Computed values

According to r²SCAN+rVV10, the (10-17) surface of DyAl3C3 (R3m) has a surface energy of 2.00 J/m2.
According to optB86b-vdW, Ga₉Sb₂IO₂₀F₄ (C2/m) has a formation energy of -1.78 eV/atom.
According to r²SCAN+rVV10, SnCdAs₂ (R3m) has a density of 5.60 g/cm³, an energy above competing phases of 68 meV/atom, a cohesive energy of 2.84 eV/atom and a states at Fermi level of 0.12 per eV per atom. In experiments on SnCdAs2 (I-42d), the density is 5.66 g/cm³ (298 K, pycnometry).
At the DFT-HSE06 level, perovskite GaYO₃ shows a computed least direct gap of 5.82 eV and a computed band gap with spin-orbit coupling of 5.81 eV.
At the DFT-r2SCAN level, Be₁₂CON₆ (R-3) shows a net magnetic moment of 0.00 μB/atom.
At the band alignment (HSE06, as a correction to r²SCAN) level, a (201)-oriented surface of orthorhombic Ta₂CaO₆ (against: InP) shows a barrier for electrons from InP by HSE06 of 1.84 eV, a barrier for holes from InP by HSE06 of 1.96 eV and a limiting barrier from InP by HSE06 at the most stable face of 1.84 eV.
At the r²SCAN+rVV10 level, ZnMg₃Te₄ (P-43m) shows a shear modulus of 15 GPa and a Young's modulus of 40 GPa.
According to DFT-r2SCAN, ZnCd₅O₆ (C2/m) has a shear modulus of 55 GPa and a Young's modulus of 146 GPa.
According to r²SCAN+rVV10, a neutral Te vacancy in La₅Ge₂Te₂ (Cmce) has a change of the net moment by a vacancy of 0.00 μB.
At the r²SCAN+rVV10 level, In (Cmcm) shows a formation energy of -0.01 eV/atom.
At the r²SCAN+rVV10 level, In₂TlMo₃Nb₃B₆ (Pmmn) (without spin polarization) shows a computed band gap of 0.00 eV.
According to r²SCAN+D4, VBa₃Se₅ (I4/mcm) has a density of 5.22 g/cm³ and an energy above competing phases of 11 meV/atom.
According to DFT-r2SCAN, the (110) surface of CoAl (P213) has a work function of 4.38 eV.
According to a Pourbaix diagram (r²SCAN, with tabulated energies of ions and oxides), AlIn₃O₆ (R-3) (pH: 7) has a driving force to decompose in water at pH 7 and 1.23 V of 0.06 eV per atom, a share of its atoms other than O and H that dissolve or leave as gas at pH 7 and 1.23 V of 0.00 % and a volume of the solids with oxygen that it turns into at pH 7 and 1.23 V, over its own of 2.0.
According to r²SCAN+rVV10, Mo₃W₄NiS₁₄ (R3) has a bulk modulus of 79 GPa.
According to r²SCAN+rVV10, PaCsSb₂ (P-3m1) has a computed band gap of 0.99 eV.
According to the study of adsorption in HSE06+D4 (starting from r²SCAN's structures), a (11-20)-oriented surface of Al₂Cu₃Ca (P6/mmm) has an adsorption energy of H by HSE06+D4 of -0.44 eV, an adsorption energy of N by HSE06+D4 of -1.07 eV and an adsorption energy of H less that of N by HSE06+D4 of 0.63 eV.
According to DFT-r2SCAN, BiLa₃O₆ (R-3) has a volume of 18.1 Å³/atom.
At the DFT-r2SCAN level, GaIn₂N₃ (P6₁) shows a shear modulus of 71 GPa and a Young's modulus of 184 GPa.
According to DFT-r2SCAN, V₉RhCr₂Mg₆O₂₄ (C2/m) has a volume of 10.6 Å³/atom.
According to r²SCAN+U, Cu₂PoO₄ (I4₁/a) has a net magnetic moment of 0.00 μB/atom.
At the DFT-HSE06 level, Mn₂LaSiN (Cmcm) shows a computed band gap of 0.14 eV.
According to DFT-r2SCAN, a (0001)-oriented surface of Bi₂S₃ (R-3m) has a surface energy of 0.03 J/m2.
At the DFT-r2SCAN level, NiMgSi (P6₃mc) shows a shear modulus of 56 GPa and a Young's modulus of 142 GPa.
At the DFT-r2SCAN level, L21 Co₂ScSi shows a net magnetic moment of 0.00 μB/atom.
According to r²SCAN+rVV10, HgTe (Pa-3) (elements: metals) has an energy of the cheapest swap of two unlike atoms of 1.47 eV.
According to r²SCAN+rVV10, the (01-18) surface of W6OBr3Cl7 (R32) has a surface energy of 1.39 J/m2.
According to DFT-r2SCAN, a (010)-oriented surface of Ti₂Cu₂O₅ (P-1) has an ionization energy of 5.52 eV.
At the HSEsol level, InZn₂₃Cd₈NTe₃₁ (P1) shows a volume of 28.8 Å³/atom.
According to DFT-r2SCAN, KWO3 (Pn-3) has a computed least direct gap of 0.86 eV and a computed band gap with spin-orbit coupling of 0.85 eV.
At the DFT-r2SCAN level, the (10-10) surface of Hf2Au (P63/mmc) shows a surface energy of 1.45 J/m2.
At the DFT-r2SCAN level, TeO3 (P63/mmc) shows a formation energy of -0.93 eV/atom. When TeO3 (R-3c) is measured, the formation enthalpy is -348 kJ/mol (298 K).